When GaSiO3 in C2/c (NSP calculation) is calculated with r²SCAN, the theoretical Eg^dir is 3.53 eV. We ran HSE on Mg6SeS5 in C2/m and found that its theoretical Eg^dir is 3.62 eV. When Ca2FeAlO5 in Ima2 is calculated with r2SCAN+U, the theoretical Eg^dir is 2.32 eV. We ran HSE on AgPd2Se3 in P-3m1 and found that its theoretical Eg^dir is 0.30 eV and its theoretical SOC-corrected band gap is 0.16 eV. When anti-K2NiF4-type Ca4As2O is calculated with r2SCAN+rVV10, the theoretical Eg^dir is 1.78 eV. When Rb2Ba2O3 in R-3m is calculated with HSE, the theoretical Eg^dir is 2.03 eV. When LiI in Fm-3m is calculated with HSE, the theoretical Eg^dir is 5.27 eV. When it is measured, the band gap is 6.1 eV (rock salt, mostly low-temperature values). We ran HSE on NaCaYCdF8 in I-4m2 and found that its theoretical Eg^dir is 7.55 eV. We ran HSE on KMnO4 in P21/c and found that its theoretical Eg^dir is 3.27 eV. When β-ZrNBr is calculated with HSE, the theoretical Eg^dir is 3.06 eV and the theoretical SOC-corrected band gap is 2.34 eV. We ran HSE on CsK2Au3Sb2 in R-3m and found that its theoretical Eg^dir is 1.49 eV and its theoretical SOC-corrected band gap is 1.23 eV. We ran HSE on FeSbO4 in I41md and found that its theoretical Eg^dir is 3.13 eV, its D_calc is 6.08 g/cc and its decomposition energy ΔEd (compound minus competing phases) is -72 meV/atom. Experiment gives FeSbO4 (rutile, P42/mnm) a density of 6 g/cm³ (powder). When SiSe in Pnma is calculated with HSE, the theoretical Eg^dir is 0.79 eV and the theoretical SOC-corrected band gap is 0.47 eV. We ran HSE on OsBr2F2 in Cmmm and found that its theoretical Eg^dir is 2.46 eV. When AgCdInSe3 in Cm is calculated with HSE, the theoretical Eg^dir is 0.74 eV. We ran HSE on MgCdTi2O6 in R3 and found that its theoretical Eg^dir is 5.00 eV. When murdochite-type Mg6MnO8 is calculated with HSE, the theoretical Eg^dir is 4.78 eV, the D_calc is 3.74 g/cc and the decomposition energy ΔEd (compound minus competing phases) is -13 meV/atom. When NaHgAsO4 in Cmcm is calculated with HSE, the theoretical Eg^dir is 3.43 eV. When fergusonite ErTaO4 in C2/c is calculated with HSE (remark: 4f levels left out), the theoretical Eg^dir is 5.91 eV. When cubic double perovskite Ba2ZnWO6 is calculated with HSE, the theoretical Eg^dir is 4.56 eV and the theoretical SOC-corrected band gap is 4.46 eV. We ran HSE on BaAgTeF in P4/nmm and found that its theoretical Eg^dir is 2.52 eV. We ran HSE on Ba3NiO4 in R-3c and found that its theoretical Eg^dir is 3.64 eV, its D_calc is 6.01 g/cc and its decomposition energy ΔEd (compound minus competing phases) is 13 meV/atom. We ran HSE on Magnéli phase V3O5 in P2/c and found that its theoretical Eg^dir is 2.03 eV, its D_calc is 4.73 g/cc and its decomposition energy ΔEd (compound minus competing phases) is -8 meV/atom. As measured, V3O5 (P2/c) has an optical gap of 0.62 eV (298 K) and a density of 4.72 g/cm³ (low-temperature phase, 298 K, calculated from X-ray cell). We ran HSE on Ga4TiO8 in C2/m and found that its theoretical Eg^dir is 4.32 eV, its theoretical SOC-corrected band gap is 4.31 eV, its D_calc is 5.208 g/cc and its decomposition energy ΔEd (compound minus competing phases) is 2 meV/atom. When Cr2O(PO4) in C2/c is calculated with HSE, the theoretical Eg^dir is 2.72 eV, the D_calc is 4.00 g/cc and the decomposition energy ΔEd (compound minus competing phases) is 21 meV/atom. When Cs2Ta3Br9 in C2/m is calculated with HSE, the theoretical Eg^dir is 1.91 eV and the theoretical SOC-corrected band gap is 1.78 eV. When AgMg2F5 in Cmmm is calculated with HSE, the theoretical Eg^dir is 4.86 eV, the D_calc is 4.31 g/cc and the decomposition energy ΔEd (compound minus competing phases) is 40 meV/atom. We ran HSE on norbergite (Mg3SiO4F2) and found that its theoretical Eg^dir is 7.25 eV. When Ba5Bi2O2 in C2/m is calculated with HSE, the theoretical Eg^dir is 1.51 eV. When AlAs is calculated with HSE, the theoretical Eg^dir is 2.85 eV, the D_calc is 3.69 g/cc and the decomposition energy ΔEd (compound minus competing phases) is -615 meV/atom. In the lab, it shows a smallest direct gap of 2.9 eV (300 K) and a density of 3.717 g/cm³ (zincblende, 300 K). When CuAl5S8 in F-43m is calculated with HSE, the theoretical Eg^dir is 2.51 eV. We ran HSE on YbNbO4 in C2/c and found that its theoretical Eg^dir is 4.53 eV. When it is measured, the band gap is 4.9 eV (monoclinic fergusonite, powder, UV-vis diffuse reflectance).